Calculated properties

With DFT (PBEsol), we obtain for NiCu5Sn2 in Amm2 (on the lattice of AgCu5Sn2) (remark: doubtful) a density of states within about 0.2 eV of the Fermi level of 0.416 states/eV per atom.

With DFT (LDA), we obtain for BAlAs2 in #25 a volume of 17.5 Å³ per atom.

Calculations on WRu2Ni in #123 (+2% uniaxial strain along [001], other dimensions held) with DFT (PBEsol) yield a lowest optical phonon at the zone centre (negative if imaginary) of 103.5 cm⁻¹.

Calculations on Au2Ag3 in I4/mmm (at 3 GPa) with HSEsol yield a volume of 16.6 Å³ per atom.

With hybrid DFT (HSE06), we obtain for CoCN2 in R-3m a volume of 8.9 Å³ per atom. Experiment gives CoCN2 (P63/mmc) a volume of 10.49 Å³/atom (293 K, diffraction).

Calculations on YAu2Ge2 in #139 with optB88-vdW yield a volume of 20.6 Å³ per atom.

Calculations on Pb3GeS3Se in #160 with DFT (r2SCAN) yield a mean electron mass of 0.19 electron masses.

Calculations on ordered In0.5Ga0.5S in #160 (-3% biaxial strain in the (0001) plane, other dimensions held) with DFT (LDA) yield an energy relative to the unstrained cell of 18.58 meV/atom and a mean in-plane stress, positive in tension of -4.530 GPa.

With PET-OMat-S (machine-learned potential), we obtain for ordered Mg0.5Zn0.5S0.5Se0.5 in #115 a volume of 23.4 Å³ per atom.

With hybrid DFT (HSE06), we obtain for ordered Mg0.5Cd0.5S0.25Te0.75 in #25 an energy of formation of -0.89 eV per atom.

Calculations on lonsdaleite silicon (+3% biaxial strain in the (10-10) plane, other dimensions held) with WC yield an energy relative to the unstrained cell of 24.94 meV/atom and a mean in-plane stress, positive in tension of 6.235 GPa.

Calculations on Rb2ZnGeS4 in #121 (on the lattice of Rb2ZnGeSe4) with TM yield a theoretical band gap of 2.74 eV.

Calculations on MnPd8 in #139 with DFT (PBEsol) yield a volume of 14.4 Å³ per atom.

With DFT (PBEsol), we obtain for monoclinic wolframite-type CuWO4 in P2/c (remark: not the ground state; doubtful) a density of states within about 0.4 eV of the Fermi level of 0.328 states/eV per atom and a spin polarisation near the Fermi level of -45.55 %.

With DFT (r2SCAN), we obtain for LiInTe2 (lithium indium telluride) in #164 (+1.5% uniaxial strain along [11-20], other dimensions held) a lowest optical phonon at the zone centre (negative if imaginary) of 80.76 cm⁻¹.

With DFT (PBEsol), we obtain for Pb2MgSSe2 in Imm2 (+1.5% uniaxial strain along [100], other dimensions held) (remark: doubtful) a mean electronic relative permittivity of 13.62 and a long-wavelength refractive index (mean over directions) of 3.691.

Calculations on HfTaNbC2 in #44 (-1% biaxial strain in the (001) plane) with DFT (r2SCAN) yield a lattice constant a of 3.185 Å, a lattice constant b of 4.309 Å, a lattice constant c of 9.909 Å, a density of 11.63 g/cm³, a mean distance to the nearest neighbour of 2.186 Å and a shortest distance from Ta to its first shell of neighbours of 2.163 Å.

Calculations on SnTiS2Se2 in #156 (at 8 GPa) with r2SCAN+rVV10 yield a volume of 19.8 Å³ per atom.

Calculations on CdHg2Zn2S5 in R3m with PET-MAD-S 1.6 (machine-learned potential) yield an energy of formation of -0.63 eV per atom.

Calculations on CdGaAlSeS2Te in #1 (on the lattice of MgGaAlSeS2Te) with DFT (PBEsol) yield a lowest optical phonon at the zone centre (negative if imaginary) of 58.06 cm⁻¹, a mean electronic relative permittivity of 7.120 and a long-wavelength refractive index (mean over directions) of 2.668.

With DFT (PBEsol), we obtain for LiAu5Al in #123 a volume of 16.9 Å³ per atom.

With CAM-B3LYP, we obtain for YBiO3 in #161 a volume of 16.8 Å³ per atom.

Calculations on Y2Au3Zn in #166 with DFT (PBEsol) yield a resistivity times mean free path, ρλ (in the basal plane) of 11.91 10⁻¹⁶ Ω m², a resistivity times mean free path, ρλ (along c) of 10.75 10⁻¹⁶ Ω m², a Poisson's ratio (Hill average) of 0.354, a longitudinal speed of sound in a polycrystal of 3.663 km/s, a transverse speed of sound in a polycrystal of 1.743 km/s and an elastic Debye temperature of 215.9 K.

With DFT (r2SCAN), we obtain for CaCo3B in #221 a net moment of 0.82 μB per atom.